Calculated properties

With PBE+D3(BJ), we obtain for trigonal S (space group P3₂21) (at p = 1 GPa) a volume per atom of 22 Å^3/atom. Experimentally, S (Fddd) at ambient pressure has a volume of 25.76 Å³/atom (298 K, diffraction).
With DFT-PBE, we obtain for wurtzite ZnSe (space group P63mc) (+1% biaxial strain in the (0001) plane) a volume per atom of 24 Å^3/atom. Measurements on unstrained ZnSe (P63mc) find a volume of 22.39 Å³/atom (diffraction).
With DFT-PBEsol, we obtain for tetragonal ZnSbAsO (space group P4/nmm) a volume per atom of 17 Å^3/atom.
With PET-MAD-S 1.6 (machine-learned potential), we obtain for orthorhombic SnSi₁₁ (space group C222) ((001) plane strained biaxially by -1.5%) a volume per atom of 16 Å^3/atom.